Compound	Space group	Case	Functional	Calculated lowest direct band-gap energy E_dir [eV]	expt.
(001)-oriented LuScO3 surface	Pnma	film thickness 10.6 Å	r²SCAN	4.066	-
KTaO3	R-3	(11-20) surface, 10.9 Å film	HSE	6.010	bulk KTaO3 (Pm-3m): smallest direct gap = 4.15 eV (295 K, spectroscopic ellipsometry)
Gd2S3-type Sc2O3	Pnma	-	r²SCAN	2.885	Sc2O3 (bixbyite, Ia-3): band gap = 6.3 eV
(101)-oriented Ag2CdI4 surface	I-42m	film thickness 11.3 Å	HSE	3.309	-